First-principles data

formula  space group  system  functional  volume per atom [Å³/atom]  experiment
orthorhombic perovskite rubidium niobate  -  uniaxially strained by +2.4% along [001]  PET-OMat-S (machine-learned potential)  15  unstrained RbNbO3 (Amm2): volume 13.63 Å³/atom (300 K, diffraction)
cubic NbW3  No. 221  -  PBE  17  -
monoclinic ordered Zr0.25Ti0.75Si  No. 11  uniaxially strained by +1.5% along [010]  PBEsol  15  -
monoclinic NbS8VW  No. 8  -  LDA  25  -
triclinic ordered Sn0.0625Ge0.3125Si0.625  No. 1  -  PBEsol  22  -
rhombohedral aluminium fluoride  -  -  PBE  12  volume 10.90 Å³/atom (diffraction)
orthorhombic As2FeMo  No. 31  -  PET-OMat-S (machine-learned potential)  16  -
monoclinic Cu7InO4  No. 12  +0.75% biaxial strain parallel to (001)  r²SCAN  14  -